Calculated properties

CrP₄ (#15) by r2SCAN+rVV10 → volume 15.4 Å³ per atom
claudetite (As₂O₃) (#14) by HSE06 → volume 18.3 Å³ per atom [expt.: volume = 15.41 Å³/atom (diffraction)]
NaInO₂ (#166) by optB86b-vdW → volume 12.5 Å³ per atom
PbCl2-type ThS2 (Pnma) by HSEsol → volume 21.8 Å³ per atom [expt.: volume = 22.29 Å³/atom (diffraction)]
melilite-type Sr₂CdGe₂OS₆ by HSE06+D3 → volume 23.2 Å³ per atom
inverse spinel CoFe₂O₄ (#74) by PBE+D3 (remark: D3 may have made this false) → volume 10.2 Å³ per atom
V2CAs (P63/mmc) by RPBE → volume 12.2 Å³ per atom
orthorhombic KCN (#59) by revTPSS → volume 23.4 Å³ per atom
Rh₂TiSn (#139) by r2SCAN+D4 → volume 15.4 Å³ per atom
MnGa₄ (#229) by r2SCAN0 → volume 18.1 Å³ per atom
lanthanum orthoferrite (LaFeO₃) by LAK → volume 12.5 Å³ per atom [expt.: volume = 12.11 Å³/atom (diffraction)]
NaInTe₂ (#140) by r2SCAN+D4 → volume 31.2 Å³ per atom [expt.: volume = 31.53 Å³/atom (diffraction)]
strontianite (SrCO₃) by PBE0 → volume 13.1 Å³ per atom [expt.: volume = 12.95 Å³/atom (diffraction)]
In₄(P₂S₆)₃ (#14) by r2SCAN+D3 → volume 22.4 Å³ per atom [expt.: volume = 22.39 Å³/atom (diffraction)]
andradite (Ca₃Fe₂Si₃O₁₂) by B3LYP → volume 11.2 Å³ per atom [expt.: volume = 10.96 Å³/atom (diffraction)]
Tl₂Te₃ (#9) by MS2 → volume 34.1 Å³ per atom [expt.: volume = 32.91 Å³/atom (diffraction)]
BaMnF₄ (#36) by MS2 → volume 15.9 Å³ per atom [expt.: volume = 16.13 Å³/atom (296 K, diffraction)]
Cu3N (Pm-3m) by BEEF-vdW → volume 14.4 Å³ per atom [expt.: volume = 13.87 Å³/atom (diffraction)]
Mn₂ZnAs₂ (#164) by HSEsol → volume 19.6 Å³ per atom [expt.: volume = 19.13 Å³/atom (diffraction)]
MnSO₄ (#63) by HSE06 → volume 12.3 Å³ per atom [expt.: volume = 12.09 Å³/atom (diffraction)]
Ba(N₃)₂ (#11) by r2SCAN0 → volume 16.1 Å³ per atom
Pb₂MnO₄ (#114) by vdW-DF2 → volume 16.8 Å³ per atom [expt.: volume = 14.98 Å³/atom (diffraction)]
LiNO₃ (#167) by r2SCAN+D3 → volume 9.3 Å³ per atom
Ta2NiS5 (Cmcm) by HSEsol → volume 20.1 Å³ per atom
Th₃N₄ (#166) by vdW-DF3-opt2 → volume 16.8 Å³ per atom [expt.: volume = 16.94 Å³/atom (diffraction)]
β-GeS2 (P21/c) by BEEF-vdW → volume 29.1 Å³ per atom [expt.: volume = 25.78 Å³/atom (diffraction)]
rutile FeF₂ by RPBE → volume 13.2 Å³ per atom [expt.: volume = 12.16 Å³/atom (diffraction)]
half-Heusler ZrNiSn by optB86b-vdW → volume 19.0 Å³ per atom [expt.: volume = 19.04 Å³/atom (diffraction)]
cadmoselite (CdSe) by r2SCAN0 → volume 28.5 Å³ per atom [expt.: volume = 28.05 Å³/atom (diffraction)]
CaTiSiO5 (C2/c) by HSE06 → volume 11.5 Å³ per atom [expt.: volume = 12.44 Å³/atom (diffraction)]
fcc Ca (Fm-3m) by r2SCANh → volume 43.6 Å³ per atom [expt.: volume = 43.93 Å³/atom (298 K, diffraction)]
Eu₃In₂P₄ (#58) by revPBE → volume 26.1 Å³ per atom [expt.: volume = 25.59 Å³/atom (90 K, diffraction)]